Simulation summary

Calculations on KNa₂POS₃ (Cm) (+4.5% (001) biaxial strain, out-of-plane dimension fixed) with r2SCAN+D3(BJ)-ATM yield a computed Eg of 3.44 eV.
Calculations on AlCrO₂Cl₂ (Pmm2) with rVV10 yield a bulk modulus B of 51 GPa.
With DFT-r2SCAN, we obtain for Fe₄Co₅ (I4/mmm) (remark: doubtful: it relaxed to a cell whose proportions differ from the given one's by over 8%) a lowest zone-center optical phonon frequency (negative if imaginary) of 117.2 cm-1.
With DFT-r2SCAN, we obtain for GaAl₂NP₂ (P3m1) a volume of 16.9 A^3/atom.
With PBEsol+SOC, we obtain for CuMn2InS4 (I-42m) a net magnetic moment μ of 0.00 μ_B/atom.
With DFT-PBEsol, we obtain for TaRhAgCu (F-43m) (remark: doubtful: the cell is unstable against strain in DFT) a stiffness matrix element C11 of 179.6 GPa, a stiffness matrix element C12 of 216.8 GPa and a stiffness matrix element C44 of 64.69 GPa.
With rVV10, we obtain for Sr2SCl2 (P-3m1) (remark: doubtful: it relaxed to a cell whose proportions differ from the given one's by over 8%) a lowest zone-center optical phonon frequency (negative if imaginary) of 79.25 cm-1.
With PET-OMAD-S (machine-learned potential), we obtain for W₂GeP (P4mm) a stiffness matrix element C44 of 156.0 GPa, a ν_VRH of 0.237, a speed of sound (longitudinal, polycrystalline) of 5.452 km/s, an aggregate shear-wave velocity VS of 3.199 km/s and a Debye temperature from elastic constants of 434.1 K.
Calculations on CdSO₄ (I-4) with GW (G0W0 from PBEsol) yield a computed direct band gap of 6.934 eV.
Calculations on AlNbO4 (F-43m) with BLYP (remark: doubtful) yield a harmonic mean of the directional hole effective masses of 2.185 m_0.
With DFT-PBEsol, we obtain for LiNbO3-type ZnTiO3 (R3c) (+0.8% uniaxial strain along [1-100]) a lowest zone-center optical phonon frequency (negative if imaginary) of 121.3 cm-1, an average ε∞ of 6.168 and an isotropically averaged refractive index n(λ → ∞) of 2.484.
With MACE-MPA-0 (machine-learned potential), we obtain for gamma-CsPbI₃ (remark: without LO-TO splitting) a highest optical phonon frequency at Γ of 124 cm-1.
With DFT-r2SCAN, we obtain for CdP2 (I4122) (remark: without LO-TO splitting) a highest optical phonon frequency at Γ of 446 cm-1. Experimentally, CdP2 (P43212) has a highest zone-centre phonon of 465.7 cm⁻¹ (single crystal, infrared reflectance).
Calculations on LaZnSi (P-6m2) with DFT (LDA) (remark: without LO-TO splitting) yield a highest optical phonon frequency at Γ of 333 cm-1.
Calculations on SrGaN (P4/nmm) (-1% [100] uniaxial strain) with MACE-MPA-0 (machine-learned potential) (remark: without LO-TO splitting) yield a highest optical phonon frequency at Γ of 615 cm-1.
With r2SCAN+rVV10, we obtain for YZnNiGe₂ (F222) an average DOS within approximately ±0.4 eV of the Fermi level of 0.228 states/eV per atom.